Simulation summary

Cs₂UO₄ (space group I4/mmm), +2.25% (001) biaxial strain | r2SCAN (remark: doubtful: two programs disagree under PBEsol) | shortest center-to-vertex distance in the Cs coordination polyhedron: 3.183 Å
C10H4F2O2S (space group Pnma), at 1.5 GPa | rVV10 | V/N: 10.2 Å³/atom; vs experiment: C10H4F2O2S (Pnma) at ambient pressure: volume 11.22 Å³/atom (120 K, diffraction)
CsNa2TaSe3O (space group Cm) | SevenNet-0+D3(BJ) (machine-learned potential) (remark: without LO-TO splitting) | highest-frequency Γ mode without LO–TO splitting: 783 cm-1
In₂Ga₂SeTe₃ (space group R3m), -1.2% (0001) biaxial strain | r2SCAN | V/N: 26.5 Å³/atom
Al7N3Sb2As2 (space group P1) | r2SCAN | theoretical density: 4.236 g/cm^3 | ⟨dNN⟩: 2.137 Å | length of lattice vector a: 6.322 Å | length of lattice vector b: 6.360 Å | lattice constant c: 6.362 Å | mean radius of the first coordination shell around the aluminum site: 2.101 Å
NaAuTe₂ (space group C2/m) | HSE06 | D(E) averaged from about 0.2 eV below to about 0.2 eV above EF: 0.140 states/eV per atom
Ge₂N₂O (space group Imm2), -1% (100) biaxial strain | r²SCAN+rVV10 | effective mass of electrons: 0.32 mₑ
W₃Ti₂Si₂C₇ (space group R3m), pressurized to 3 GPa | r2SCAN | ΔV/V0: -1.343 %